DFT results

1. alpha-GeTe (space group No. 160), +1.5% uniaxial strain along [11-20], other dimensions held: PBE0@PBE computed E_gap 1.09 eV [measured: unstrained GeTe (R3m): optical gap = 0.8 eV (crystalline, approximate absorption edge, probably Burstein-shifted above the true gap)]
2. hexagonal GaInY2Se6 (space group No. 187), at 4 GPa: SCAN computed E_gap 0.00 eV
3. NaCuS (space group P4/nmm), +3% biaxial strain in the (001) plane: HSE06 hybrid DFT computed E_gap 1.60 eV
4. tetragonal ZrO2, +1.5% uniaxial strain along [110]: GGA-PBE computed E_gap 3.92 eV [measured: unstrained ZrO2 (tetragonal, P42/nmc): band gap = 5.8 eV]
5. SnHfSe4, two-dimensional structure, on the lattice of HfSnS4: LDA (VWN) computed E_gap 0.00 eV
6. orthorhombic TaBiBa2O6 (space group No. 25): revPBE computed E_gap 2.22 eV [measured: TaBiBa2O6 (R-3): band gap = 3.2 eV (film, 40 nm, optical absorption)]
7. rhombohedral Ge3Hf3N8 (space group No. 146): HSE06@PBE computed E_gap 2.33 eV
8. hexagonal AlHf2Be2Sb (space group No. 187): rVV10 computed E_gap 0.00 eV
9. rhombohedral Bi2Te3 (space group No. 166), +1.6% biaxial strain in the (0001) plane: PBE+D3(BJ) computed E_gap 0.17 eV [measured: unstrained Bi2Te3 (tellurobismuthite, R-3m): band gap = 0.15 eV]
10. PtSn2SSe5, two-dimensional structure, +3% biaxial strain in its plane: GGA-PBEsol computed E_gap 1.12 eV
11. trigonal Mo2SSe2Te (space group No. 156): r²SCAN+rVV10 computed E_gap 0.45 eV
12. orthorhombic SnCa2O4 (space group No. 55): GGA-PBEsol computed E_gap 2.83 eV [measured: band gap = 5.05 eV]
13. HfZr3O8 (space group P-42m): GGA-PBE computed E_gap 4.13 eV
14. cubic AlPtMo6 (space group No. 200): r2SCAN meta-GGA computed E_gap 0.00 eV
15. monoclinic Mo2SSeTe2 (space group No. 8), +4.5% shear strain between [100] and [010]: rVV10 computed E_gap 0.52 eV
16. monoclinic AlIn3N4 (space group No. 8), +1.5% biaxial strain in the (001) plane: GGA-PBE computed E_gap 0.37 eV